Task: estimate the DFT (PBE) result for Ge2N2O (Imm2, #44).
Answer: lattice parameter along the a axis 3.110 angstrom, unit-cell parameter b 9.349 angstrom, cell parameter along the c axis 4.929 angstrom, crystallographic density Dx 4.386 g/cc, mean NN distance 1.819 angstrom and shortest interatomic distance d_min 1.794 angstrom

Q: What does DFT (PBEsol) give for SrNi2Ge2 (I4/mmm, #139)?
A: The lattice parameter along the a axis is 4.130 angstrom, the cell parameter along the c axis is 10.18 angstrom, the crystallographic density Dx is 6.699 g/cc, the mean NN distance is 2.531 angstrom and the shortest interatomic distance d_min is 2.353 angstrom.
Experimentally, it has a = 4.181, c = 10.251 Å (powder XRD).

Task: estimate the PBE+D3(BJ) result for P-AuBr (+1.2% biaxial strain in the (001) plane).
Answer: lattice parameter along the a axis 4.256 angstrom and cell parameter along the c axis 12.15 angstrom
In the lab, unstrained AuBr (P42/ncm) shows a = 4.296, c = 12.146 Å (diffraction).

Task: estimate the DFT (PBEsol) result for a (0001)-oriented slab of TaGe2 (≈9-Å-thick layer).
Answer: lattice parameter along the a axis 4.944 angstrom, unit-cell parameter b 8.563 angstrom, mean NN distance 2.607 angstrom and geometric thickness (center to center of the outermost atoms) 7.102 angstrom